Comparing methods with experiment: volume

BaIr2P2 (I4/mmm): calculated: PBE 20.19 Å³/atom; PET-OMAD-S (machine-learned potential) 19.45 Å³/atom; LDA 19.03 Å³/atom; PBEsol 19.43 Å³/atom; r2SCAN+rVV10 19.72 Å³/atom; PET-MAD-S 1.6 (machine-learned potential) 20.08 Å³/atom; r2SCAN 19.99 Å³/atom; optB86b-vdW 19.73 Å³/atom | measured: 19.58 Å³/atom (diffraction)
testibiopalladite (PdSbTe): calculated: r2SCAN 24.06 Å³/atom; PBEsol 23.21 Å³/atom; PBE 24.4 Å³/atom; rev-vdW-DF2 24.04 Å³/atom; the RPA on the volume (on r2SCAN's orbitals) 23.56 Å³/atom; r2SCAN+rVV10 23.71 Å³/atom; PET-MAD-S 1.6 (machine-learned potential) 24.08 Å³/atom; PET-OMat-S (machine-learned potential) 24.36 Å³/atom | measured: 23.27 Å³/atom (diffraction)
Rb2Hg2PdBr8 (C2/m): calculated: PBE 36.55 Å³/atom; r2SCAN+rVV10 31.09 Å³/atom | measured: 31.24 Å³/atom (diffraction)
C10H22N4O8 (P1): calculated: r2SCAN+rVV10 8 Å³/atom | measured: 8.71 Å³/atom (293 K, diffraction)
CsPr(SO4)2 (Pnna): calculated: r2SCAN 15.59 Å³/atom | measured: 15.23 Å³/atom (diffraction)
ErFe2B2 (I4/mmm): calculated: PBE 11.96 Å³/atom; r2SCAN 11.34 Å³/atom; MACE-MPA-0 (machine-learned potential) 12.08 Å³/atom; PBEsol 11.46 Å³/atom | measured: 11.60 Å³/atom (diffraction)
C14H6S4 (C2/c): calculated: r2SCAN+rVV10 12.1 Å³/atom | measured: 12.58 Å³/atom (298 K, diffraction)
zinc-blende BP: calculated: r2SCAN-L 11.69 Å³/atom; HSE06 11.58 Å³/atom; r2SCAN+D3(BJ) 11.54 Å³/atom; PBE 11.75 Å³/atom; PBE0 11.52 Å³/atom; PBEsol 11.55 Å³/atom; PBE+D2 11.51 Å³/atom; MS1 11.66 Å³/atom | measured: 11.68 Å³/atom (diffraction); 11.77 Å³/atom (diffraction)
K4BaU3O12 (Im-3m): calculated: r2SCAN 17.18 Å³/atom; r2SCAN+rVV10 17 Å³/atom | measured: 16.59 Å³/atom (diffraction)
U2Co6Al19 (C2/m): calculated: r2SCAN 15.19 Å³/atom | measured: 15.50 Å³/atom (diffraction)
CHCuN7 (P212121): calculated: r2SCAN+rVV10 11.75 Å³/atom | measured: 12.24 Å³/atom (293 K, diffraction); 12.15 Å³/atom (173 K, diffraction)
(CH6N3)(N3O4) (P-1): calculated: r2SCAN+rVV10 8.9 Å³/atom | measured: 9.70 Å³/atom (diffraction)
Ho2Te4O11 (C2/c): calculated: r2SCAN 14.36 Å³/atom | measured: 14.31 Å³/atom (diffraction); 14.39 Å³/atom (diffraction)
CsBi4Te6 (C2/m): calculated: PBEsol 36.09 Å³/atom; PET-OMAD-S (machine-learned potential) 36.06 Å³/atom; LDA 34.94 Å³/atom; HSE06 37.8 Å³/atom; PBE0 38 Å³/atom; PBE+D3 36.32 Å³/atom; r2SCAN 38.24 Å³/atom; PBE 38.71 Å³/atom | measured: 36.49 Å³/atom (293 K, diffraction)
Hf4CuSi4 (C2/m): calculated: PBE 16.58 Å³/atom; r2SCAN+rVV10 16.19 Å³/atom; the RPA on the volume (on r2SCAN's orbitals) 16.29 Å³/atom; r2SCAN 16.31 Å³/atom | measured: 16.43 Å³/atom (296 K, diffraction)
CaEu2Cu2O6 (C2/c): calculated: r2SCAN 12.57 Å³/atom; r2SCAN+U 12.5 Å³/atom | measured: 12.38 Å³/atom (diffraction)